First-principles data

TiNbGe (P3m1, #156)
functional: vdW-DF-cx
V/N: 17.2 Å³ per atom

AlB2-type YB2 (P6/mmm), +1% uniaxial strain along [11-20]
functional: GGA-PBEsol
V/N: 11.9 Å³ per atom
observed: unstrained YB2 (P6/mmm): volume 12.12 Å³/atom (diffraction)